{"compound": "K2Li2HfTe4", "space_group": "C222", "method": "PET-OMat-S+D3(BJ) (machine-learned potential)", "bulk modulus [GPa]": 16}
{"compound": "trigonal LaYCu2S4", "space_group": "P-3m1", "system": "ε_biax = +0.75% in the (11-20) plane", "method": "DFT-PBEsol", "volume [Å³/atom]": 26.9}
{"compound": "Y2ZrCu3", "space_group": "P-3m1", "method": "DFT-PBEsol", "formation energy [eV/atom]": -0.13}
{"compound": "YMoN3", "space_group": "Ama2", "system": "+0.75% biaxial strain in the (010) plane", "method": "DFT-r2SCAN", "volume [Å³/atom]": 14.7}
{"compound": "tetragonal Cu2InO4", "space_group": "I4_1/a", "method": "SevenNet-0 (machine-learned potential)", "remark": "without LO-TO splitting", "highest zone-center phonon frequency [cm-1]": 575}
{"compound": "InGa3Al2N6", "space_group": "P3m1", "method": "DFT-PBEsol", "mean electron effective mass [m_e]": 0.20}
{"compound": "hexagonal Sc3Pd2Al3Si", "space_group": "P-62m", "method": "DFT-HSE06", "density of states within about 0.2 eV of the Fermi level [states/eV per atom]": 0.226, "shear modulus (Hill average) [GPa]": 62.55, "Young's modulus (Hill average) [GPa]": 157.6, "elastic constant C11 [GPa]": 199.6, "elastic constant C12 [GPa]": 66.25, "elastic constant C13 [GPa]": 75.78}
{"compound": "monoclinic SrSe4", "space_group": "C2/c", "method": "DFT-r2SCAN", "lowest optical phonon at the zone centre (negative if imaginary) [cm⁻¹]": 22.57}
{"compound": "BaSr2CaSe4", "space_group": "P2/m", "system": "-1% uniaxial strain along [100]", "method": "DFT-PBEsol", "remark": "without LO-TO splitting", "highest zone-center phonon frequency [cm-1]": 187}
{"compound": "tetragonal TaIr2Ga", "space_group": "I4/mmm", "method": "r2SCAN+SOC", "density of states within about 0.2 eV of the Fermi level [states/eV per atom]": 0.159, "mean Fermi velocity [10⁵ m/s]": 4.871}
{"compound": "monoclinic ZrSnS2Se2", "space_group": "Pm", "system": "pressure: 6 GPa", "method": "DFT (LDA)", "density of states within about 0.2 eV of the Fermi level [states/eV per atom]": 0.201}
{"compound": "hexagonal In2TaAlB8", "space_group": "P6/mmm", "method": "DFT-PBEsol", "volume [Å³/atom]": 11.0}
{"compound": "Co3N", "space_group": "P6322", "system": "-2.25% biaxial strain in the (11-20) plane", "method": "DFT-r2SCAN", "net magnetic moment [μB/atom]": 0.89}
{"compound": "cubic MoNi3", "space_group": "Pm-3n", "method": "DFT-PBEsol", "volume [Å³/atom]": 11.6, "measured": "MoNi3 (Pmmn): volume = 11.90 Å³/atom (diffraction)"}
{"compound": "BaSrCl4", "space_group": "R-3m", "method": "DFT-r2SCAN", "lattice constant a [Å]": 5.077, "lattice constant c [Å]": 24.77, "density [g/cm³]": 3.304, "mean distance to the nearest neighbour [Å]": 3.052, "mean distance from Cl to its 4 nearest neighbours [Å]": 3.106}
{"compound": "tetragonal Ba2Cr2OSe2F2", "space_group": "I4/mmm", "method": "DFT-r2SCAN", "remark": "not the ground state", "density of states within about 0.2 eV of the Fermi level [states/eV per atom]": 0.298, "spin polarisation near the Fermi level [%]": 100}
{"compound": "Tl3VO4", "space_group": "Imm2", "system": "+1.5% uniaxial strain along [100], other dimensions held", "method": "DFT-HSE06", "calculated smallest direct gap [eV]": 3.626}
{"compound": "trigonal Fe3TiSi2", "space_group": "P-3m1", "method": "SCAN+rVV10", "remark": "doubtful", "mean electron effective mass [m_e]": 2.11}
{"compound": "YGaH6", "space_group": "R-3m", "method": "PET-MAD-S 1.6 (machine-learned potential)", "volume [Å³/atom]": 8.2}
{"compound": "α-GeTe", "system": "pressure: 0.5 GPa", "method": "DFT-PBEsol", "remark": "without LO-TO splitting", "highest zone-center phonon frequency [cm-1]": 118, "measured": "GeTe (rhombohedral, R3m) at ambient pressure: highest zone-centre phonon = 122 cm⁻¹ (A1 mode, Raman)"}
{"compound": "tetragonal LaPdZnPb2", "space_group": "I-4m2", "method": "DFT-PBEsol", "density of states within about 0.2 eV of the Fermi level [states/eV per atom]": 0.297}
{"compound": "orthorhombic Ba6Sr2MgCa3", "space_group": "Imm2", "system": "+0.75% axial strain in the [100] direction", "method": "DFT-r2SCAN", "energy relative to the unstrained cell [meV/atom]": 0.143, "uniaxial stress, positive in tension [GPa]": 0.118}
{"compound": "triclinic MgGa2S3Se", "space_group": "P1", "system": "with the lattice vectors of CdGa2S3Se", "method": "DFT-r2SCAN", "remark": "without LO-TO splitting", "highest zone-center phonon frequency [cm-1]": 351}
{"compound": "tetragonal Ta2HfVN4", "space_group": "P4mm", "method": "MACE-MPA-0 (machine-learned potential)", "remark": "without LO-TO splitting", "highest zone-center phonon frequency [cm-1]": 544}
{"compound": "tetragonal ZnTiN2", "space_group": "I-42d", "method": "PET-OMAD-S (machine-learned potential)", "elastic constant C44 [GPa]": 73.79, "Poisson's ratio (Hill average)": 0.351, "longitudinal speed of sound in a polycrystal [km/s]": 6.907, "transverse speed of sound in a polycrystal [km/s]": 3.312, "elastic Debye temperature [K]": 486.9}
{"compound": "ZrSn2S2Se4", "space_group": "P3m1", "system": "+1.2% uniaxial strain along [0001]", "method": "r2SCAN+D3(BJ)", "lowest optical phonon at the zone centre (negative if imaginary) [cm⁻¹]": 18.55}
{"compound": "trigonal NaCaLaCl6", "space_group": "P3", "method": "DFT-HSE06", "volume [Å³/atom]": 23.9}
{"compound": "tetragonal MgLaRu2Ge2", "space_group": "P4mm", "method": "DFT-PBEsol", "elastic constant C33 [GPa]": 132.5, "elastic constant C44 [GPa]": 24.78, "Drude plasma energy (mean over directions) [eV]": 2.759, "Drude plasma energy (in the basal plane) [eV]": 2.877, "Drude plasma energy (along c) [eV]": 2.507, "resistivity times mean free path, ρλ (mean over directions) [10⁻¹⁶ Ω m²]": 24.36}
{"compound": "α-Cs3Sb2Cl9", "space_group": "P-3m1", "method": "DFT-r2SCAN", "remark": "without LO-TO splitting", "highest zone-center phonon frequency [cm-1]": 300, "measured": "Cs3Sb2Cl9 (orthorhombic beta phase, Pnma): highest zone-centre phonon = 315 cm⁻¹ (single crystal, 300 K, Raman spectroscopy)"}
{"compound": "trigonal SrSnSeO6", "space_group": "P312", "method": "DFT-r2SCAN", "lowest optical phonon at the zone centre (negative if imaginary) [cm⁻¹]": 127.8, "mean electronic relative permittivity": 3.330, "long-wavelength refractive index (mean over directions)": 1.825, "birefringence (extraordinary less ordinary index)": -0.172}
{"compound": "trigonal Ga4NP2Sb", "space_group": "P3m1", "system": "-2% axial strain in the [1-100] direction", "method": "DFT-PBEsol", "density of states within about 0.2 eV of the Fermi level [states/eV per atom]": 0.152, "energy relative to the unstrained cell [meV/atom]": 1.932, "uniaxial stress, positive in tension [GPa]": -1.758}
{"compound": "trigonal SnHfSSe3", "space_group": "P3m1", "method": "rVV10", "shear modulus (Hill average) [GPa]": 20.43, "Young's modulus (Hill average) [GPa]": 51.45, "elastic constant C11 [GPa]": 107.9, "elastic constant C12 [GPa]": 27.49, "elastic constant C13 [GPa]": 13.64}